Computed values

Ni3Fe [Pmmn], +4.5% shear strain between [100] and [001]
functional: GGA-PBEsol
magnetic moment: 1.12 Bohr magnetons per atom
experiment: unstrained Ni3Fe (Pm-3m): saturation moment per atom = 1.183 μB (magnetic induction)

Rb2VCS [P-6m2]
functional: RPBE
magnetic moment: 0.31 Bohr magnetons per atom

Mn₂NiZn [P4/mmm], +2% uniaxial strain along [100], other dimensions held
functional: GGA-PBE
magnetic moment: 1.92 Bohr magnetons per atom

CrCTe [Pmn2₁], -1% biaxial strain in the (010) plane
functional: GGA-PBE
magnetic moment: 0.73 Bohr magnetons per atom

CrS2 [Fd-3m], spins ferromagnetic
functional: GGA-PBE
magnetic moment: 0.68 Bohr magnetons per atom

K₂MgFeF₆ [C2/m]
functional: HSE
magnetic moment: 0.40 Bohr magnetons per atom

MnSe [Pmc2₁], -2% uniaxial strain along [100]
functional: DFT-LDA
magnetic moment: 0.00 Bohr magnetons per atom

Na2Y2Mn3O10 [I4/mmm]
functional: PBE+U
magnetic moment: 0.53 Bohr magnetons per atom

PbVGe2 [P4/mmm]
functional: GGA-PBEsol
magnetic moment: 0.38 Bohr magnetons per atom

SnVGe₂ [P4̄m2], on the lattice of SnSiGe2
functional: GGA-PBEsol
magnetic moment: 0.21 Bohr magnetons per atom

Be15Ti6Co8 [Fm-3m]
functional: GGA-PBE
magnetic moment: 0.00 Bohr magnetons per atom

B2 CoFe
functional: revTPSS
magnetic moment: 2.28 Bohr magnetons per atom
experiment: saturation moment per atom = 2.35 μB (CsCl type (B2), atomically ordered)

TaWCo4 [F-43m], spins ferromagnetic
functional: r²SCAN+rVV10
magnetic moment: 1.19 Bohr magnetons per atom

Fe₃Co₂Ni₂ [Cm]
functional: GGA-PBEsol
magnetic moment: 1.77 Bohr magnetons per atom

CrNbS₂Se₂ [P2/m], -1.2% uniaxial strain along [010]
functional: vdW-DF2
magnetic moment: 0.43 Bohr magnetons per atom

spinel GeFe₂O₄
functional: GGA-PBEsol
magnetic moment: 1.15 Bohr magnetons per atom

CrSBr [Pmmn], spins alternating (110) planes
functional: r²SCAN
magnetic moment: 0.00 Bohr magnetons per atom
experiment: CrSBr (orthorhombic layered van der Waals, Pmmn): saturation moment per atom = 0.9167 μB (single crystal, in a saturating field, magnetization)

MnFeP₂ [Pmn2₁]
functional: GGA-PBEsol
magnetic moment: 0.22 Bohr magnetons per atom

CrTiNbN3 [P3m1], -2% biaxial strain in the (0001) plane
functional: GGA-PBE
remark: doubtful
magnetic moment: 0.37 Bohr magnetons per atom

ErCoCuB2 [I-4m2]
functional: GGA-PBEsol
magnetic moment: 0.55 Bohr magnetons per atom

CsCl-type MnRh
functional: SCAN
magnetic moment: 2.06 Bohr magnetons per atom

KFe₂S₆ [Fd3̄m], at 8 GPa
functional: TPSS
remark: not the ground state
magnetic moment: 0.29 Bohr magnetons per atom

Pb₂FeTaO₆ [Pmm2], +2% biaxial strain in the (010) plane
functional: GGA-PBEsol
remark: not the ground state
magnetic moment: 0.45 Bohr magnetons per atom

fcc Ni, -0.8% uniaxial strain along [001]
functional: RPBE
magnetic moment: 0.61 Bohr magnetons per atom
experiment: unstrained Ni (Fm-3m): saturation moment per atom = 0.6 μB (bulk value)